| crystal | symmetry | case | method | remark | result | experiment |
|---|---|---|---|---|---|---|
| InGaNAs | Pmm2 | - | r2SCAN | - | V/N 18.7 Å³ per atom | - |
| AuF₆Ti | Fm3̄m | - | PET-MAD-S 1.6 (machine-learned potential) | - | elastic constant C11 -135.5 GPa; elastic constant C12 174.8 GPa; elastic constant C44 -3.50 GPa | - |
| Cs₄SSeTe₄Tl₄ | P1̄ | - | PET-OMat-S+D3(BJ) (machine-learned potential) | - | V/N 42.3 Å³ per atom | - |
| ordered Cd₀.₄Zn₀.₆Se | I4̄m2 | +1.2% (001) biaxial strain | SevenNet-0 (machine-learned potential) | - | total energy per atom referenced to zero strain 1.141 meV atom⁻¹; average in-plane normal stress (+ tensile, − compressive) 0.587 GPa | - |
| C15 CaIr₂ | - | - | PBEsol | without LO-TO splitting | highest Γ-point phonon frequency 237 1/cm | - |
| scheelite-type LuO₄V | I4₁/a | -1.2% (110) biaxial strain | PBEsol | - | V/N 11.1 Å³ per atom | unstrained LuO4V (I41/amd): volume 12.80 Å³/atom (298 K, diffraction) |
| AlNiO₆Sc₂ | R3 | - | HSE12s | - | maximum site-projected spin moment 1.413 Bohr magnetons | - |
| BaCl₃Rb | P4/mbm | - | LDA | - | computed energy band gap 4.22 eV | - |
| Ni2SiO4 | Fd-3m | +2% biaxial strain in the (001) plane | r2SCAN | - | ρ_calc 5.224 g/cc; mean nearest-neighbour distance 1.773 Å; shortest Ni–X distance (X in the first shell) 2.039 Å; d_max from Ni to its first coordination shell 2.100 Å; perpendicular strain ε_⊥ along the (001) normal -1.581 % | unstrained Ni2SiO4 (γ (spinel), Fd-3m): density 5.348 g/cm³ (296 K, X-ray diffraction) |
| AlN₃Ti₄ MAX phase | - | +1% (101̄0) biaxial strain | optPBE-vdW | - | computed energy band gap 0.00 eV | unstrained AlN3Ti4 (P63/mmc): band gap 0 eV (a metal, no gap) |
| Li2MgCdSb2 | P-4m2 | - | PBEsol | doubtful | one-third of the trace of the high-frequency dielectric tensor 11.87; direction-averaged n(0) 3.446 | - |
| BF₂KO₃Zn₂ | R32 | - | PBEsol | - | m_h* (harmonic average over directions) 2.003 m_0; polycrystalline shear modulus in the Voigt-Reuss-Hill approximation 13.29 GPa; VRH-averaged elastic modulus E 33.37 GPa; elastic constant C11 100.6 GPa; elastic constant C12 50.63 GPa | - |